DFT results

ordered InP$_{0.25}$Sb$_{0.75}$ (#160), uniaxial strain ε = -1.5% along [0001]
functional: HSE
calculated band gap: 0.00 eV

Pb$_3$SrTa$_2$S$_9$ (#164)
functional: r²SCAN
mean electron effective mass: 0.33 electron masses

Hf4AuGeC2 (P-6m2), -3% biaxial strain in the (0001) plane
functional: r²SCAN
strain normal to the (0001) plane: 2.217 %

Ti$_3$Co$_7$ (#12)
functional: MEAM (force field)
volume: 11.9 Å³ per atom

hexagonal Gd$_2$O$_2$S
functional: GGA-PBEsol
largest spin moment on one atom: 6.777 μB
experiment: ordered moment = 6.78 μB (powder, for Gd, 1.8 K, magnetisation plateau above 12 T)

ScVCu$_4$Ga$_2$ (#123)
functional: rMS-RPBEl
remark: not the ground state
net magnetic moment: 0.31 μB per atom

C$_{22}$H$_{14}$N$_2$ (#14), pressurized to 1 GPa
functional: DFT-LDA
mean electron effective mass: 1.40 electron masses

Ba$_2$PtNi$_3$ (#166), +2% strain along the [0001] axis, no transverse cell relaxation
functional: r²SCAN
mean distance to the nearest neighbour: 2.882 Å
shortest distance from Ba to its first shell of neighbours: 3.194 Å
longest distance from Ba to its first shell of neighbours: 3.342 Å

Pt$_2$RhCo$_4$Ni (#123)
functional: MACE-MPA-0 (machine-learned potential)
elastic constant C44: 133.1 GPa
Poisson's ratio (Hill average): 0.284
longitudinal speed of sound in a polycrystal: 5.377 km/s
transverse speed of sound in a polycrystal: 2.951 km/s
elastic Debye temperature: 418.7 K

Na$_2$O (#227), +2% isotropic strain within the (111) plane
functional: GGA-PBEsol
volume: 41.6 Å³ per atom
experiment: unstrained Na2O (Fm-3m): volume = 14.25 Å³/atom (diffraction)

Sc2NiGaO6 (R3), on the lattice of Sc2NiAlO6
functional: v2-sregTM
density of states within about 0.2 eV of the Fermi level: 0.302 states/eV per atom
spin polarisation near the Fermi level: 100 %
largest spin moment on one atom: 0.871 μB

Sc4SbTe3S (Cm)
functional: r²SCAN
calculated band gap: 0.00 eV

HfGeSi$_2$O$_8$ (#6)
functional: r²SCAN
density: 6.483 g/cm³
mean distance to the nearest neighbour: 1.832 Å
lattice constant a: 4.375 Å
lattice constant b: 2.864 Å
lattice constant c: 8.896 Å
β of the conventional cell: 90.05 °

Cu4Si2SeSTe4 (Cm, monoclinic)
functional: HSE
volume: 23.7 Å³ per atom

Ce2IrGe (P21/m)
functional: r²SCAN
net magnetic moment: 0.21 μB per atom

C14H4S12 (P21), -2.4% uniaxial strain along [100]
functional: PET-MAD-S 1.6+D3(BJ) (machine-learned potential)
volume: 15.5 Å³ per atom
experiment: unstrained C14H4S12 (P21): volume = 16.21 Å³/atom (210 K, diffraction)

Ru4Co4Si3Ge (Pm)
functional: GGA-PBEsol
volume: 11.8 Å³ per atom

MnCo$_3$Pd (#44)
functional: r²SCAN
remark: doubtful: the result may owe much to the strain of another method's geometry
density of states within about 0.2 eV of the Fermi level: 0.776 states/eV per atom
spin polarisation near the Fermi level: -59.09 %
largest spin moment on one atom: 3.248 μB

AgCu$_2$Al (#6), uniaxial strain ε = +1.2% along [010]
functional: PET-OMAD-S (machine-learned potential)
volume: 13.7 Å³ per atom

CaTl2Bi2 (P63/mmc)
functional: r²SCAN
bulk modulus: 29 GPa

Cu3Sn (P63/mmc)
functional: v2-sregTM
remark: doubtful
density of states within about 0.2 eV of the Fermi level: 0.293 states/eV per atom

NaAlO2 (P63/mmc), on the lattice of AgAlO2
functional: r²SCAN
hole mass (harmonic mean over directions): 1.088 m_e

bixbyite Ga$_2$O$_3$
functional: HSE
calculated smallest direct gap: 4.381 eV
experiment: Ga2O3 (β, monoclinic, C2/m): smallest direct gap = 4.76 eV

C$_{20}$H$_{16}$ (#2), pressurized to 3 GPa
functional: HSE06+D3
longest distance from C to its first shell of neighbours: 1.497 Å
change in volume: -14.01 %